Task: estimate the r2SCAN+SOC result for the (1 1 0) surface plane of Ta2Mo3 in #123 (4.5 Å film) (remark: doubtful).
Answer: average DOS within approximately ±0.2 eV of the Fermi level 1.259 states/eV per atom

Q: What does r²SCAN give for a V_{Zr} (q = 0) center (3-fold site) in Zr4C3P in #166 (32-atom cell) (remark: doubtful: a label or description may not fit the structure that was computed)?
A: The average nearest-neighbor outward relaxation at the defect site is 0.135 angstrom.

Q: What does GGA-PBEsol give for an As_{Bi} center (site 1 of 2) in Ba2Bi2O7 in #74 (1 in 8) (remark: doubtful: the average over energy may be far from the value at the Fermi level itself, and can even change the other way)?
A: The average DOS within approximately ±0.4 eV of the Fermi level is 0.161 states/eV per atom.

Q: What does HSEsol give for MgSc2SnO6 in #164?
A: The computed band gap is 1.86 eV.

Task: estimate the r²SCAN result for MnFeNiGa in #216.
Answer: lattice parameter a 5.718 angstrom
Measurements on it find a = 5.799 Å (powder X-ray diffraction).

Q: What does PET-OMat-S (machine-learned potential) give for the (1 1 0) surface plane of CoAg2Al2 in #107 (14.6 Å film)?
A: The surface formation energy is 1.11 J/m^2.

Task: estimate the PBEsol+DMFT result for a Cl_{i} (q = 0) center in KNiRhCl6 in #149 (27-atom cell).
Answer: maximum long-time d-shell magnetic moment in the paramagnetic phase 1.866 μB and highest instantaneous on-site magnetic moment of the d electrons 1.902 μB

Q: What does r2SCAN+D4+SOC give for the (11-20) surface plane of Mg2STe in #160 (6.4 Å film) (remark: doubtful: it includes the strain energy of another functional's geometry)?
A: The surface formation energy is 0.50 J/m^2.

Task: estimate the GGA-PBEsol result for a H_{i} (q = 0) center in Zr2S3 in #148 (40-atom cell).
Answer: average DOS within approximately ±0.4 eV of the Fermi level 0.404 states/eV per atom

Q: What does PBEsol+DMFT give for Fe2Te in #164?
A: The maximum long-time d-shell magnetic moment in the paramagnetic phase is 2.261 μB and the highest instantaneous on-site magnetic moment of the d electrons is 2.569 μB.

Task: estimate the GGA-PBEsol result for Zr3W3N4 in C2.
Answer: average DOS within approximately ±0.4 eV of the Fermi level 0.455 states/eV per atom

Task: estimate the GGA-PBEsol result for V3W in #225.
Answer: average DOS within approximately ±0.2 eV of the Fermi level 1.355 states/eV per atom and average electron speed at the Fermi level 4.392 10⁵ m/s